Computed values

formula & space group & case & functional & result & observed \\
\hline
In3Ga2AlP6 & Cm & - & LDA & lattice parameter a 20.68 Å; cell length b 3.971 Å; lattice constant c 6.890 Å; mass per unit volume 4.336 g cm⁻³; average nearest-neighbor distance 2.385 Å; cell angle beta (conventional cell) 109.4 ° & - \\
SnPb$_3$O$_4$ & I4mm & under biaxial strain of -2.4% in the (001) plane & rev-vdW-DF2 & lattice parameter a 5.493 Å; lattice constant c 10.36 Å; mass per unit volume 8.549 g cm⁻³; average nearest-neighbor distance 2.244 Å; minimum first-shell distance around O 2.195 Å; maximum first-shell bond length around oxygen 2.328 Å & - \\
CaCu$_2$O$_2$ & I4$_1$/amd & under biaxial strain of -1% in the (001) plane & PBE & lattice parameter a 5.285 Å; lattice constant c 9.569 Å; mass per unit volume 4.950 g cm⁻³; average nearest-neighbor distance 1.944 Å; minimum first-shell distance around Cu 1.860 Å; maximum first-shell bond length around copper 1.860 Å & - \\
NaZnHBr$_2$ & Pmmm & 5 GPa & PBE & lattice parameter a 3.445 Å; cell length b 3.647 Å; lattice constant c 7.287 Å; mass per unit volume 4.520 g cm⁻³; average nearest-neighbor distance 2.361 Å; mean distance d$_{avg}$ of the 2 nearest atoms from the Br site 2.666 Å & - \\
Ba$_3$Co$_2$MoO$_9$ & P6$_3$/mmc & - & PBE+U & lattice parameter a 5.664 Å; lattice constant c 13.95 Å & - \\
MnPd$_3$SiGe & Pnma & - & PBE & lattice parameter a 6.807 Å; cell length b 3.162 Å; lattice constant c 16.36 Å & - \\
Ga$_2$AlAs$_3$ & Cm & - & PBE & lattice parameter a 21.14 Å; cell length b 4.076 Å; lattice constant c 7.046 Å; mass per unit volume 4.539 g cm⁻³; average nearest-neighbor distance 2.489 Å; cell angle beta (conventional cell) 109.4 ° & - \\
ordered NaTa$_{0.5}$Nb$_{0.5}$O$_3$ & R3 & - & r²SCAN & lattice parameter a 5.481 Å; lattice constant c 13.70 Å; mass per unit volume 5.813 g cm⁻³; average nearest-neighbor distance 2.006 Å; maximum first-shell bond length around sodium 2.550 Å & - \\
Sr$_6$Co$_3$NiO$_{12}$ & P1 & - & PBE+U & lattice parameter a 6.601 Å; cell length b 6.630 Å; lattice constant c 6.632 Å & - \\
TiSiC$_2$ & P3m1 & under biaxial strain of -1.2% in the (0001) plane & PBE & lattice parameter a 3.210 Å; lattice constant c 5.224 Å; mass per unit volume 3.561 g cm⁻³; average nearest-neighbor distance 1.921 Å; minimum first-shell distance around Si 1.891 Å; maximum first-shell bond length around silicon 1.927 Å & - \\
TaWCo$_6$ & P$\bar{6}$m2 & under biaxial strain of -0.75% in the (0001) plane & LDA & lattice parameter a 4.995 Å; lattice constant c 4.055 Å; mass per unit volume 13.62 g cm⁻³; average nearest-neighbor distance 2.417 Å; minimum first-shell distance around W 2.499 Å; maximum first-shell bond length around tungsten 2.517 Å & - \\
LiSbS$_2$ & C2/c & +1.6% [010] uniaxial strain & PBEsol & lattice parameter a 7.570 Å; cell length b 7.729 Å; lattice constant c 6.633 Å; mass per unit volume 4.012 g cm⁻³; average nearest-neighbor distance 2.587 Å; avg. transverse strain ε$_T$ -0.251 % & LiSbS2 (C2/c): a = 8.021, b = 7.924, c = 6.699 Å (293 K, powder X-ray diffraction, on the paper's own axes) \\
Sn2GeC & P-4m2 & - & r²SCAN & lattice parameter a 3.933 Å; lattice constant c 5.660 Å; mass per unit volume 6.107 g cm⁻³; average nearest-neighbor distance 2.363 Å; minimum first-shell distance around C 2.296 Å; maximum first-shell bond length around carbon 2.296 Å & - \\
ordered W$_{0.5}$Mo$_{0.5}$O$_3$ & P4cc & - & PBEsol & lattice parameter a 5.212 Å; lattice constant c 7.931 Å; mass per unit volume 5.793 g cm⁻³; average nearest-neighbor distance 1.818 Å & - \\
gamma-gallium monoselenide & R3m & under biaxial strain of -1.2% in the (0001) plane & r²SCAN+D3(BJ) & lattice parameter a 3.709 Å; lattice constant c 24.24 Å; mass per unit volume 5.129 g cm⁻³; average nearest-neighbor distance 2.436 Å; minimum first-shell distance around Ga 2.428 Å; maximum first-shell bond length around gallium 2.444 Å & unstrained GaSe (3-layer polytype, R3m): a = 3.755, c = 23.92 Å; unstrained GaSe (hexagonal (lamellar)): density 5.01 g/cm³ \\
Ba$_3$TaTi$_2$O$_9$ & P4/mmm & 6 GPa & r²SCAN & lattice parameter a 3.995 Å; lattice constant c 12.01 Å; mass per unit volume 7.214 g cm⁻³; average nearest-neighbor distance 2.137 Å; minimum first-shell distance around Ta 1.982 Å; maximum first-shell bond length around tantalum 1.997 Å & - \\